Simulation summary

Crystal	Space group	Method	V/N [A^3/atom]	lab value
Mn4(PO4)3	P-1	r2SCAN+U	13.2	-
monoclinic C₁₈H₉Cl₂F₃N₄O	P2₁	r2SCAN+rVV10	11.3	-
orthorhombic CaK₄O₉Si₃	Ama2	r²SCAN	14.7	-
orthorhombic NiPS	Pca2₁	r²SCAN	14.2	NiPS (P213): volume 14.16 Å³/atom (diffraction)
monoclinic Gd₃Fe₄CmO₁₂	Pm	r2SCAN+U	11.6	-
monoclinic Ag₂Ba₈Pt₃	C2/m	r²SCAN	43.5	-
monoclinic Ba₂CaLaS₄	P2/m	r2SCAN+rVV10	27.9	-
monoclinic Co₃FrO₆	C2/m	r2SCAN+U	14.8	-
rhombohedral Pd₁₂Pt₆Sn	R-3	r²SCAN	15.2	-
monoclinic Au₃PdSr₆	P2₁/m	r²SCAN	34.4	-
triclinic C₁₂H₂₂CoO₆	P-1	r2SCAN+rVV10	8.5	volume 9.69 Å³/atom (295 K, diffraction)
rhombohedral Bi₂NaO₆Sb	R3	r²SCAN	14.2	-
BaAc2TiN4	Cmcm	r²SCAN	19.8	-
tetragonal Cu₂Ge₃La	I4/mmm	r²SCAN	18.4	-
Ba2RhAg	R3m	r2SCAN+rVV10	38.0	-
triclinic Cr₇MgO₄₈S₁₂	P1	r2SCAN+U	12.4	-